Computed values

When hexagonal InGaO3 [P63/mmc] is calculated with r²SCAN0, the volume is 11.2 Å³ per atom. As measured, InGaO3 (P63/mmc) has a volume of 11.42 Å³/atom (diffraction).
We ran LC-ωPBE on stibnite-type bismuth trisulfide (structure from r2SCAN with the rVV10 vdW correction) and found that its computed min. direct gap is 6.18 eV. When Bi2S3 (Pnma) is measured, the smallest direct gap is 1.7 eV (electrodeposited film).
We ran RPBE on corundum-type Ti2O3 [R-3c] and found that its single-crystal elastic constant C33 is 288 GPa, its single-crystal elastic constant C44 is 89.0 GPa and its single-crystal elastic constant C66 is 85.5 GPa.
When celestine (strontium sulfate) is calculated with MACE-MPA-0 (a learned potential that was trained on PBE), at its own relaxed structure and not DFT's, the formation enthalpy is -2.16 eV atom⁻¹. In the lab, SrSO4 (Pnma) shows a formation enthalpy of -1449.8 kJ/mol, or -2.5044 eV/atom (298 K, precipitated).
We ran MACE-MPA-0 (a learned potential that was trained on PBE), at its own relaxed structure and not DFT's on Nb2C [Pnma] and found that its volume is 14.0 Å³ per atom.
When Pb3BiV3O12 [Cc] (on the r2SCAN structure) is calculated with mBJ, the computed min. direct gap is 2.97 eV.
When titanium oxybromide [Pmmn] (r2SCAN+U+rVV10 relaxed structure) is calculated with PBE0, the computed min. direct gap is 3.11 eV. When it is measured, the band gap is 2.0 eV (single crystal, transmittance edge).
When BaSnS2 [P21/c] is calculated with optB86b-vdW, the volume is 28.7 Å³ per atom. Measurements on BaSnS2 (P21/c) find a volume of 28.57 Å³/atom (diffraction).